r2SCAN + SOC gives monoclinic BiCaO₃ [P2₁/c] a r2SCAN gap with SOC of 0.93 eV.
r2SCAN gives tetragonal Ga₄La₂Pt₃Sn [P4̄m2] an E_form of -0.96 eV per atom.
r2SCAN+rVV10 shifted to the HSE06 gap predicts that monoclinic K₃NaNp₂S₆ [C2/m] has a refractive index at 589 nm normal to the ab plane of 2.12, a nb(589 nm) of 2.31 and a refractive index n along [100] at λ = 589 nm of 2.38.
r2SCAN+rVV10 shifted to the HSE06 gap gives triclinic C₉H₁₃Cl₃N₂O [P1̄] a static refractive index n(0) of 1.69, an optical permittivity ε_opt of 2.86, a refractive index at a wavelength of 589 nm of 1.73, a birefringence Δn at long wavelengths of 0.328, a birefringence Δn at 589 nm of 0.375 and an Abbe value of 24.
r2SCAN predicts that triclinic AgF₆Ge [P1̄] has an electron effective mass mn* (density of states) of 27 m₀, an effective density of states in the conduction band at 300 K of 3.6e+21 per cm³, an energy separation to the next conduction band of the same spin of 3.65 eV, a hole eff. mass of 28 m₀, a mdh* of 16 m₀ and a 300 K effective density of valence-band states NV of 1.5e+21 per cm³.
r2SCAN predicts that monoclinic Al₂Ga₂GeO₈ [C2/m] has an average Bader volume per Ga atom of 6.9 Å^3, an average Bader volume per Al atom of 3.5 Å^3, an average Bader volume per Ge atom of 6.2 Å^3 and an average Bader volume per O atom of 13.6 Å^3.
r2SCAN predicts that monoclinic C₂CdNaO₆ [C2/c] has a magnetic polarization J of 0.095 T and a spin polarization P at the Fermi energy of -100 %.
r2SCAN gives body-centered cubic aluminum an average volume per atom of 16.2 A^3/atom. Experimentally, Al (Fm-3m) has a volume of 16.60 Å³/atom (diffraction).
r2SCAN+rVV10 predicts that TlBi2CuS4 [Cmcm] has an E_above_hull of 14 meV/atom, a cohesive energy Ec of 3.41 eV per atom, a density of 7.02 g/cm3 and a ΔHf (incl. SOC) of -0.323 eV per atom.
r2SCAN gives orthorhombic H₅KMgNa₂ [Immm] a calculated smallest direct gap of 3.98 eV.
r2SCAN predicts that NiPt2Zn [P4/mmm] has a shear modulus G of 78.4 GPa, a Young's modulus E of 210 GPa, a Poisson ratio (ν) of 0.34, a density of 15.7 g/cm3, a bulk modulus under hydrostatic loading of 213 GPa and an AU of 0.94.
r2SCAN shifted to the HSE06 gap + SOC predicts that Na3LiI4 [Cmmm] has a static refractive index n(0) of 1.89, an optical permittivity ε_opt of 3.56, a refractive index at a wavelength of 589 nm of 1.94, a birefringence Δn at long wavelengths of 0.001, a birefringence Δn at 589 nm of 0.001 and an Abbe value of 24.
r2SCAN gives tetragonal As₂HfSc [I4₁/amd] a free-carrier plasma frequency of 4.78 eV, an rms electron group velocity at EF of 6.67 ×10⁵ m/s, a ρλ of 15.4 ×10⁻¹⁶ Ω m², a lowest free-carrier plasma energy of 4.09 eV, a maximum Drude plasma frequency of 5.08 eV and a ρ × λ (best axis) of 14.3 ×10⁻¹⁶ Ω m².
r2SCAN+rVV10 gives SrHf4Se8 [R-3m] a CIELAB lightness of 63, a colour parameter a* of -10, a CIELAB b* (+ yellow, − blue) of -3 and a C*ab of 10.
r2SCAN predicts that hexagonal Ga₃NiSc₈ [P6₃mc] has an average volume per atom of 20.1 A^3/atom.
r2SCAN+rVV10 gives tetragonal CuIn₂MnTe₄ [I4̄2m] a Mn quadrupolar coupling magnitude of 21.5 MHz, a highest NQR transition frequency for Mn of 6.44 MHz, an electric field gradient Vzz at In of -1.70 ×10²¹ V/m², an In quadrupolar asymmetry parameter ηQ of 0.00, an In quadrupolar coupling magnitude of 31.7 MHz and a highest NQR transition frequency for In of 5.28 MHz.
r2SCAN+U predicts that orthorhombic manganese carbonate [Pnma] has an elastic constant C44 of 67.8 GPa, an elastic constant C55 of 39.1 GPa and an elastic constant C66 of 36.1 GPa.
r2SCAN gives monoclinic GaSc₄SeTe₂ [P2/m] a mean Bader charge on scandium atoms of 1.56 e, a mean Bader charge on gallium atoms of -1.99 e, a mean Bader charge on tellurium atoms of -1.36 e and a mean Bader charge on selenium atoms of -1.52 e.
r2SCAN+rVV10 gives SrSn2Se4 [I222] a Sn 5s electron count per atom (filled states) of 1.6, a mean energy of the filled tin 5s states measured from the valence band edge of -6.73 eV, a Sn 5p electron count per atom (filled states) of 1.9, a Se 4p electron count per atom (filled states) of 4.7 and a mean energy of the filled selenium 4p states measured from the valence band edge of -2.46 eV.
r2SCAN predicts that monoclinic Au₂FeLa₆ [P2₁/c] has a total magnetic moment per atom of 0.00 μB per atom.
r2SCAN predicts that hexagonal In₃La₃Pt₂Zn [P6̄2m] has a free-carrier plasma frequency of 2.92 eV, an rms electron group velocity at EF of 4.46 ×10⁵ m/s, a ρλ of 28.7 ×10⁻¹⁶ Ω m², a lowest free-carrier plasma energy of 2.19 eV, a maximum Drude plasma frequency of 3.99 eV and a ρ × λ (best axis) of 17.0 ×10⁻¹⁶ Ω m².
r2SCAN+rVV10 gives orthorhombic CdHg₃S₄ [Pmn2₁] an electron effective mass m* of 0.05 m₀.
r2SCAN gives Zr2IrSi [Amm2] a CIELAB lightness of 81, a colour parameter a* of -1, a CIELAB b* (+ yellow, − blue) of 8 and a C*ab of 8.
r2SCAN+rVV10 predicts that tetragonal FrLaTe₄ [P4/nbm] has an electric field gradient Vzz at Fr of -15.0 ×10²¹ V/m², a Fr quadrupolar asymmetry parameter ηQ of 0.00, an electric field gradient Vzz at La of 2.09 ×10²¹ V/m², a La quadrupolar asymmetry parameter ηQ of 0.00, a La quadrupolar coupling magnitude of 10.4 MHz and a highest NQR transition frequency for La of 2.23 MHz.